First-principles data

According to r2SCAN, for the best-conducting or the mean polarisation, YSbTe₄ [P4/nmm] (wavelength: 850, thickness: 10) has a lowest plasmon excitation energy (polarization-averaged or polarized along the best-conducting direction) of 17.28 eV.
According to PBEsol, Hf₂ZnN₃ [R3m] has a formation energy from the elements of -1.30 eV/atom.
At the r²SCAN level, GaCl [Cmcm] shows a mean atomic volume of 24.8 A^3/atom.
According to PBEsol, harmonic, MoSc₂C₂N [P6₃/mmc] (at: M) has a lowest zone-centre optic phonon wavenumber calculated with PBEsol (negative when imaginary) of 95 cm^-1, a GGA-PBEsol frequency of the top Gamma-point phonon excluding the LO shift of 639 cm^-1, a minimum phonon wavenumber over wave vectors that double the unit cell (DFT-PBEsol, negative when imaginary) of 50 cm^-1, a PBEsol frequency of the most unstable phonon mode (negative, or 0 if no mode is unstable) of 0 cm^-1, an ω_max (PBEsol phonons) of 667 cm^-1 and a centroid of the PBEsol phonon density of states of 392 cm^-1.
At the r2SCAN+rVV10 level, chalcopyrite CdGeAs₂ [I4̄2d] shows a largest principal effective mass of holes of 0.35 m0, a splitting between the top two valence bands at the VBM of 0.24 eV, a smallest splitting between the lowest and next conduction bands near the conduction band minimum of 1.16 eV, a smallest energy separation to the next band among states near the valence band maximum of 0.15 eV, a larger of the average electron and hole effective masses of 0.17 m0 and a contrast between electron and hole directions of 2.3. Experiment gives CdGeAs2 (I-42d) a hole mass of 0.3 m_e (chalcopyrite, 300 K).
At the r2SCAN+rVV10 level, BeNaAs [P6₃/mmc] shows a theoretical Kane parameter E_p for the transition across the lowest direct bandgap of 2.61 eV.
According to r2SCAN+rVV10, from the optical spectrum, Ni₂Na₂KN₂ [P4/mbm] has an ω_p,intra of 4.53 eV.
According to r²SCAN, BaLiSb [P6₃/mmc] has a magnetization M of 0.00 μB/atom.
At the r²SCAN level, β-CdC₂O₄ shows a mean atomic volume of 11.8 A^3/atom. As measured, it has a volume of 11.66 Å³/atom (293 K, diffraction).
According to r2SCAN with spin-orbit coupling, Bi₄Ni₃La₂ [P4mm] has a r2SCAN mean spin splitting at E_F of 85 meV.
At the phonons alone in r2SCAN, at 300 K level, Al₉Ni₂Ba [P6/mmm] shows an electron MFP at 300 K from r²SCAN of 8.6 nm.
At the PBEsol level, AgPdMg [P4mm] shows a resistivity of a square wire of width 8 nm at 300 K of 15.9 μΩ cm.
According to r²SCAN, Na3H(OH)2 [Imm2] has a crystal density of 1.98 g/cm^3 and a cohesive energy of 3.10 eV/atom.
According to r2SCAN+rVV10 with independent particles and HSE06's gap, where absorption reaches 1 per μm, Cu₃K₂CsAs₂ [R3̄m] (remark: by direct transitions alone, 0.11 eV above the indirect gap) has an absorption onset (α = 1 μm⁻¹) of 1.96 eV.
At the r²SCAN level, Al₂Th₃C [P4₁32] shows a theoretical E_g of 0.00 eV.
According to r²SCAN, CaGaCl3 [R3c] has a magnetization M of 0.00 μB/atom.
According to r2SCAN+rVV10, LiCu₅BeBF₁₆ [P1̄] has a magnetization M of 0.00 μB/atom.
At the r2SCAN+rVV10 level, LuCuCd2Se4 [R3m] shows a formation energy from the elements of -1.01 eV/atom.
According to r2SCAN+rVV10, KBiP2S6 [Pc] has a crystal density of 3.56 g/cm^3 and a cohesive energy of 3.52 eV/atom.
At the r²SCAN level, Ga₈ZnPt₆Ge₃ [P4̄m2] shows a flat-surface solar absorptance of 27 %, a −ε_1/ε_2 at 633 nm of 1.35, a power reflection coefficient at 633 nm of 74 %, a visible light transmittance of a film 10 nm thick of 41 %, a variation of reflectance R with polarisation at 633 nm of 3 points and a second-largest principal plasma energy ħω_p as a fraction of the largest of 1.
According to r²SCAN, Pt₂BaRa [Amm2] has a crystal density of 10.21 g/cm^3, a cohesive energy of 4.49 eV/atom and a density of states at the Fermi energy of 0.11 per eV per atom.
At the r²SCAN level, Bi₂O₆C₄ [C2/m] shows a high-frequency relative permittivity of 5.11.
According to r²SCAN, RuMgB₂ [Pnma] has a spin polarization of the current (negative for minority spin) of 0.0 %, an ω_p,min over all directions of 1.56 eV, a maximum plasma frequency over all directions of 3.09 eV, a ρλ figure of merit of 30.4 10⁻¹⁶ Ω m², a resistivity–mean free path product along the most favorable axis of 19.8 10⁻¹⁶ Ω m² and a resistivity times electron mean free path along the axis where the product is largest of 58.2 10⁻¹⁶ Ω m².
At the r²SCAN level, Ti2Be2Al [Fdd2] shows a magnetization M of 0.30 μB/atom.